Relaxed structures from a DFT study of interstitial Ni in BaTiO3 (P4mm)

They can include metastable forms and reference structures, such as a clean host or a free molecule. Learned potentials proposed many of the starting structures, and made any amorphous part.

A periodic cell (Ba12NiO36Ti12), relaxed in DD-RSH-CAM with forces of up to 0.17 eV/Å left:
61
Lattice="-3.972 -7.944 -4.1134 3.972 -7.944 4.1134 -7.944 3.972 4.1134" pbc="T T T"
Ti -5.955 -5.978 -2.18
O -5.974 -7.923 -1.992
O -1.983 -7.841 -2.024
O -7.907 -5.929 -1.976
O -3.992 -5.947 -2.034
O -2.011 -3.959 -2.016
Ba -3.985 -7.932 -0.064
Ba -3.936 -3.972 -0.053
Ba -7.947 -7.903 -0.017
Ba -7.484 -3.96 -0.025
O -2.033 -13.903 0.134
O -1.981 -9.918 0.086
O -1.999 -5.936 0.138
Ni -9.93 -3.919 0.052
O -5.954 -9.929 0.157
O -5.888 -5.98 0.171
O -2.075 -2.03 0.213
O -5.882 -1.948 0.212
Ti -5.992 -9.939 1.949
Ti -1.985 -9.909 1.874
Ti -2.008 -5.965 1.934
Ti -9.906 -1.972 1.941
O 1.915 -7.988 2.039
Ti -9.941 -5.969 2.039
Ti -5.949 -6.03 1.992
Ti -5.894 -1.987 2.028
Ti -2.001 -2.042 2.011
O -5.942 -11.86 2.136
O -1.938 -11.9 2.067
O -7.937 -9.949 2.091
O -3.905 -9.925 2.095
O -0.004 -9.937 2.052
O -5.935 -7.939 2.109
O -1.966 -7.94 2.084
O -7.895 -5.96 2.084
O -3.933 -5.976 2.136
O -0.013 -5.959 2.082
O 1.971 -4.078 2.07
O -2.007 -3.977 2.146
O -5.923 -3.947 2.135
O -7.953 -1.951 2.111
O -0.057 -1.996 2.11
O -5.94 0.027 2.144
O -3.983 -1.972 2.201
Ba 3.515 -8 4.029
Ba -7.942 -3.95 4.042
Ba -7.969 -7.991 4.062
Ba -3.921 -7.966 4.088
Ba -0.061 -7.941 4.067
Ba -3.963 -4.008 4.115
Ba -0.023 -4.005 4.106
Ba -7.96 0.044 4.06
O -5.983 2.013 4.085
O -5.942 -9.852 4.219
O -5.965 -5.994 4.174
O -5.98 -1.984 4.204
O -1.967 -5.95 4.321
Ti -5.993 -5.992 5.964
Ti -6.019 -1.944 6.004
O -4.035 -5.957 6.199
Ti -1.97 -6 6.169
